Calculated properties

Al3PAs2 in Imm2, no. 44 was studied in DFT (PBEsol), where its V/N equals 22 Å³ per atom.

CaSrSn2O6 in P4/mmm was studied in DFT (PBE), where its conduction-band effective mass equals 0.19 mₑ.

Within DFT (PBEsol), PbSrHf2O6 in P-6m2, no. 187 is found to have a V/N of 15 Å³ per atom.

Within DFT (PBE), Ca2ZrFeO6 in Fm-3m is found to have a formation enthalpy of -2.5 eV per atom.

CdZn2Se3 in P63mc, no. 186 was studied in DFT (PBEsol) (remark: doubtful: it includes the strain energy of another functional's geometry), where its formation enthalpy equals -0.6 eV per atom.

Within DFT (PBEsol), LiBi2NbO6 in Pm, no. 6 ((010) plane strained biaxially by +3%, remaining dimensions unchanged) (remark: doubtful) is found to have a directionally averaged hole effective mass (harmonic mean) of 2.917 mₑ.

Ga2Al2NP3 in Pm, no. 6 was studied in DFT (PBE), where its crystallographic density D_x equals 3.479 g/cm³, its mean nearest-neighbour (NN) spacing equals 2.128 Å, its unit-cell parameter a equals 6.379 Å, its unit-cell parameter b equals 7.439 Å, its c-axis lattice parameter equals 6.382 Å and its β (conventional cell) equals 108.8 degrees.

Within MEAM (force field), Pt2Cu3 in R-3m (+1% biaxial strain in the (11-20) plane) is found to have a strain energy of 2.110 meV atom⁻¹ and a direction-averaged in-plane stress σ_ip (positive for tension) of 2.501 GPa.

Mg2Ti3O8 in P63mc, no. 186 was studied in DFT (PBEsol), where its unit-cell parameter a equals 5.903 Å, its c-axis lattice parameter equals 9.355 Å, its crystallographic density D_x equals 3.767 g/cm³, its mean nearest-neighbour (NN) spacing equals 1.946 Å, its smallest first-neighbour distance of magnesium equals 1.957 Å and its d_max from Mg to its first coordination shell equals 2.107 Å.

Within DFT (PBEsol), B5P3As2 in R3m, no. 160 is found to have a formation enthalpy of -0.3 eV per atom.

RbPb2PBr2 in P-6m2, no. 187 ((0001) plane strained biaxially by +2%, remaining dimensions unchanged) was studied in RPBE, where its lowest zone-center optical phonon frequency (negative if imaginary) equals 21.29 cm-1.

Within HSE06 hybrid DFT, YScAl2N4 in Pmm2, no. 25 (-4.5% [100] uniaxial strain) is found to have a computed direct band gap of 1.830 eV.

Within HSE06@PBE, Mg2SeS in P63mc is found to have a computed direct band gap of 3.747 eV.

Within PET-OMat-S (machine-learned potential), ordered Cd1.5Mg1.5P2 in P-42m, no. 111 (remark: without LO-TO splitting) is found to have a highest Γ-point phonon frequency of 323 cm-1.

Within r2SCAN meta-GGA, Mg2ZnHgSTe3 in Pmm2, no. 25 (+1% (001) biaxial strain) is found to have a conduction-band effective mass of 0.15 mₑ.

Within DFT (PBEsol), Ge2OF5 in C2/m, no. 12 is found to have a computed direct band gap of 3.740 eV.

AuIn in Pm-3m, no. 221 was studied in r²SCAN+rVV10, where its density of electronic states g(E) within roughly 0.2 eV on either side of the Fermi level equals 0.415 states/eV per atom and its energy difference ΔE with respect to the P4/mmm phase equals 38.77 meV atom⁻¹.

Within DFT (PBE), IrSi in Pmmn, no. 59 (at 8 GPa) is found to have a V/N of 13 Å³ per atom. Measurements on IrSi (Pnma) at ambient pressure find a volume of 13.99 Å³/atom (diffraction).

Within MACE-MPA-0 (machine-learned potential), Pb2ZrHfO6 in P4mm, no. 99 is found to have a lowest zone-center optical phonon frequency (negative if imaginary) of -58.51 cm-1.

Within PBE+D3(BJ), ordered W0.5Mo0.5S2 in P-6m2, no. 187 (-1.5% (0001) biaxial strain) is found to have a V/N of 17 Å³ per atom.

MnPd3Ge2 in Pnma was studied in DFT (PBE), where its formation enthalpy equals -0.4 eV per atom.

15R-SiC was studied in DFT (PBEsol), where its conduction-band effective mass equals 0.35 mₑ. Experimentally, it has an electron mass of 1 m_e (15R).

Within BLYP, In2AlP2As in P3m1, no. 156 is found to have a lowest zone-center optical phonon frequency (negative if imaginary) of 46.73 cm-1.

Within r2SCAN meta-GGA, Ni3Pd3InSn in Pmm2, no. 25 is found to have a density of electronic states g(E) within roughly 0.2 eV on either side of the Fermi level of 0.662 states/eV per atom, a spin polarisation of the electronic states near the Fermi level of -38.97 % and a max. atomic spin moment m_s of 0.999 μB.

Within DFT (PBEsol), CoAg2Al in P3m1, no. 156 (at 10 GPa) is found to have a magnetic moment of 0.2 μB/atom.

Within PET-MAD-S 1.6 (machine-learned potential), KYPt2As2 in Pmm2, no. 25 is found to have an incompressibility of 71 GPa.

Pt2BeGe in Fm-3m, no. 225 was studied in DFT (PBE), where its V/N equals 14 Å³ per atom.

Within r2SCAN meta-GGA, NaGaSeTe in P4mm, no. 99 is found to have a V/N of 25 Å³ per atom.

Within MACE-MPA-0 (machine-learned potential), NaLiNb2Se6 in R32 (at 6 GPa) is found to have a V/N of 22 Å³ per atom.

ordered Sn0.5Si0.5O2 in P21/c, no. 14 was studied in HSE06 hybrid DFT, where its computed energy band gap equals 4.0 eV.

Within PBE+D3(BJ), Bi4S3Te3 in R3m is found to have a unit-cell parameter a of 4.187 Å, a c-axis lattice parameter of 57.65 Å, a crystallographic density D_x of 7.484 g/cm³, a mean nearest-neighbour (NN) spacing of 2.953 Å, a smallest first-neighbour distance of tellurium of 3.018 Å and a d_max from Te to its first coordination shell of 3.033 Å.

Within DFT (PBEsol), Y2InGaO6 in P-6m2, no. 187 (+1% (10-10) biaxial strain) is found to have a c-axis lattice parameter of 11.92 Å, a crystallographic density D_x of 5.721 g/cm³, a mean nearest-neighbour (NN) spacing of 2.063 Å, a smallest first-neighbour distance of indium of 2.072 Å, a d_max from In to its first coordination shell of 2.141 Å and an out-of-plane strain ε_⊥ for the (10-10) orientation of -1.030 %.